Simulation summary

Calculations on MnPtF6 (R-3, no. 148) with GW (G0W0@r2SCAN) yield a theoretical band gap of 3.6 eV.
With r2SCAN+rVV10, we obtain for CrTiTe4 (P2/m, no. 10) a theoretical band gap of 0.0 eV.
Calculations on CaNiUS3 (Cmcm, no. 63) with HSE06 yield a theoretical band gap of 1.1 eV.
With r²SCAN, we obtain for Li4HfIrO6 (C2) a theoretical band gap of 0.2 eV.
Calculations on PuPd2PH (Cmcm, no. 63) with HSE06 yield a theoretical band gap of 0.0 eV.
Calculations on PbCuOsO5 (C2/c, no. 15) with HSE06 yield a theoretical band gap of 0.0 eV.
Calculations on RbLaCr2O8 (P4/nnc, no. 126) with HSE06 yield a theoretical band gap of 3.8 eV.
Calculations on Rb2PtH2 (I4/mmm) with r2SCAN+rVV10 yield a theoretical band gap of 2.2 eV.
With HSE06, we obtain for ZrAsSe (Immm) a theoretical band gap of 0.0 eV.
Calculations on K3Nd3PaS8 (R-3m) with HSE06 (remark: 4f levels left out) yield a theoretical band gap of 1.7 eV.
Calculations on C4H11NO4 (Pca21, no. 29) with HSE06 yield a theoretical band gap of 6.7 eV.
With HSE06, we obtain for Ba3SnO4 (Pmn21, no. 31) a theoretical band gap of 2.9 eV.
Calculations on Zr3Cu3Al2 (P63/mcm, no. 193) with r²SCAN yield a theoretical band gap of 0.0 eV.
Calculations on Tl2Te3O7 (P-1, no. 2) with HSE06 yield a theoretical band gap of 3.7 eV.
Calculations on NiRuIr2 (Pmmm) with r²SCAN yield a theoretical band gap of 0.0 eV.
Calculations on CsAu2PSe4 (I222, no. 23) with HSE06 yield a theoretical band gap of 2.0 eV.
Calculations on LaPdBi (F-43m, no. 216) with HSE06 yield a theoretical band gap of 0.5 eV. In experiments on LaPdBi (F-43m), the band gap is 0.05 eV (polycrystal, thermal activation of resistivity above room temperature).
With r²SCAN, we obtain for Li6OCl4 (R-3c, no. 167) a theoretical band gap of 5.0 eV.
With r2SCAN+rVV10, we obtain for Cs2UAsSe6 (P-3m1) a theoretical band gap of 0.0 eV.
Calculations on VOF3 (Pm, no. 6) with HSE06 yield a theoretical band gap of 4.7 eV.
Calculations on FeH3C4PO4 (Cc, no. 9) with HSE06 yield a theoretical band gap of 4.8 eV.
Calculations on β-Ca2SiO4 with HSE06 yield a theoretical band gap of 6.7 eV.
Calculations on CeFe2Cl8 (C2/m, no. 12) with r2SCAN+U+rVV10 yield a theoretical band gap of 0.4 eV.
With HSE06, we obtain for Y7FeCl12 (R-3, no. 148) a theoretical band gap of 0.6 eV.